Calculations on trigonal U2PN2 (space group P-3m1) with HISS yield a maximum spin magnetic moment on a single atom of 1.251 μB. When U2PN2 (P-3m1) is measured, the ordered moment is 1.7 μB (for U, 4 K, neutron diffraction).
Calculations on a 2D slab of CdI2-type CoBr2 (layer count 2) with r²SCAN yield a maximum spin magnetic moment on a single atom of 2.606 μB.
With DFT-LDA, we obtain for tetragonal MnNaK2Cl6 (space group I4/m) a maximum spin magnetic moment on a single atom of 3.910 μB.
Calculations on MnZnGa4O8 (space group F-43m) with rSCAN yield a maximum spin magnetic moment on a single atom of 4.371 μB.
With PBEsol+SOC, we obtain for fluorite NpO2 (remark: doubtful: the moment doesn't fit the electron count, so bands are partly filled on this k-mesh) a maximum spin magnetic moment on a single atom of 2.742 μB and a largest magnitude of the atomic orbital moment μ_L of 2.411 μB.
With r²SCAN, we obtain for monoclinic ReTl2Cl2Br4(110) surface (space group C2/m) (5.7 Å slab) (remark: not the ground state) a maximum spin magnetic moment on a single atom of 2.043 μB.
With DFT-LDA, we obtain for trigonal Bi2Mn2Ca (space group P-3m1) a maximum spin magnetic moment on a single atom of 4.487 μB. When Bi2Mn2Ca (P-3m1) is measured, the ordered moment is 3.85 μB (trigonal CaAl2Si2-type, for Mn, neutron diffraction).
With rVV10, we obtain for a 2D slab of monoclinic PtVSe4 (space group C2/m) (1 monolayer) a maximum spin magnetic moment on a single atom of 1.083 μB.